{"formula": "Sr4N2O", "sg": "I4/mmm, tetragonal", "xc": "MACE-MPA-0 (machine-learned potential)", "volume [Å³ per atom]": 21.8}
{"formula": "ordered Sn0.125Si0.875", "sg": "Cm, monoclinic", "case": "uniaxial [100] strain of +3%", "xc": "PET-OMAD-S (machine-learned potential)", "volume [Å³ per atom]": 21.9}
{"formula": "LiSbSe2", "sg": "I41/amd, tetragonal", "case": "biaxially strained by +1.5% in the (100) plane", "xc": "PET-OMat-S+D3(BJ) (machine-learned potential)", "volume [Å³ per atom]": 22.5}
{"formula": "orthorhombic CsPbBr3", "xc": "PET-OMat-S (machine-learned potential)", "volume [Å³ per atom]": 41.9, "lab value": "volume 39.83 Å³/atom (diffraction)"}
{"formula": "Sn3As4", "sg": "I-43d, cubic", "xc": "PBE", "volume [Å³ per atom]": 28.6}
{"formula": "alpha-quartz SiO2", "case": "biaxially strained by +1% in the (0001) plane", "xc": "PBE+D4", "volume [Å³ per atom]": 12.9, "lab value": "unstrained SiO2 (P3221): volume 12.58 Å³/atom (298 K, diffraction)"}
{"formula": "TcN", "sg": "P63/mmc, hexagonal", "case": "biaxially strained by -1.2% in the (0001) plane", "xc": "PBE", "volume [Å³ per atom]": 9.6}
{"formula": "W4Se5Te3", "sg": "P3m1", "xc": "PBE+D3(BJ)", "volume [Å³ per atom]": 21.3}
{"formula": "BaSrZr2O6", "sg": "Amm2", "case": "-1.5% biaxial strain in the (100) plane", "xc": "rigid-ion Morse (force field)", "volume [Å³ per atom]": 14.2}
{"formula": "Pb2Bi", "sg": "P6/mmm, hexagonal", "xc": "PBE", "volume [Å³ per atom]": 31.8}
{"formula": "ordered TiSi0.5Ge1.5", "sg": "C2, monoclinic", "case": "uniaxial [001] strain of +0.5%", "xc": "PBE", "volume [Å³ per atom]": 15.7}
{"formula": "Al3P2As", "sg": "P3m1", "case": "+1.6% biaxial strain in the (0001) plane", "xc": "GFN1-xTB (tight binding)", "volume [Å³ per atom]": 21.9}
{"formula": "Sm2Mn4Pt3Al5", "sg": "Cmcm, orthorhombic", "xc": "PBE", "volume [Å³ per atom]": 17.3}
{"formula": "Na3OCl", "sg": "Pm-3m, cubic", "case": "biaxially strained by +1% in the (001) plane", "xc": "LDA", "volume [Å³ per atom]": 17.2, "lab value": "unstrained Na3OCl (Pm-3m): volume 18.18 Å³/atom (diffraction)"}
{"formula": "CoNiAu2Sn4", "sg": "C2/m", "case": "-1.5% biaxial strain in the (001) plane", "xc": "WC", "volume [Å³ per atom]": 19.2}
{"formula": "Nd2Au2GaBi", "sg": "P-6m2", "xc": "PET-OMat-S (machine-learned potential)", "volume [Å³ per atom]": 25.1}
{"formula": "ordered InTe0.6S0.4", "sg": "I4/mmm, tetragonal", "case": "uniaxial [100] strain of -3%", "xc": "PET-MAD-S 1.6 (machine-learned potential)", "volume [Å³ per atom]": 27.0}
{"formula": "Si2CGe", "sg": "R3m, rhombohedral", "case": "uniaxial [0001] strain of -3%", "xc": "GFN1-xTB (tight binding)", "volume [Å³ per atom]": 16.4}
{"formula": "FeVO4", "sg": "F222, orthorhombic", "xc": "MACE-MPA-0 (machine-learned potential)", "volume [Å³ per atom]": 11.7, "lab value": "FeVO4 (Cmcm): volume 11.86 Å³/atom (diffraction)"}
{"formula": "Al4C2Ge", "sg": "R3m, rhombohedral", "case": "at 4 gigapascals", "xc": "PET-OMat-S (machine-learned potential)", "volume [Å³ per atom]": 13.9}
{"formula": "TaPtS4", "sg": "C2/m", "case": "at 4 GPa", "xc": "LDA", "volume [Å³ per atom]": 17.1}
{"formula": "InGaN2", "sg": "P3m1", "case": "+3% uniaxial strain along [11-20]", "xc": "GFN1-xTB (tight binding)", "volume [Å³ per atom]": 15.2}
{"formula": "GeO2", "sg": "I41/amd, tetragonal", "xc": "SevenNet-l3i5 (machine-learned potential)", "volume [Å³ per atom]": 10.9, "lab value": "GeO2 (P42/mnm): volume 9.26 Å³/atom (diffraction)"}
{"formula": "TaNbC", "sg": "Pm, monoclinic", "xc": "PET-OMat-S (machine-learned potential)", "volume [Å³ per atom]": 14.1}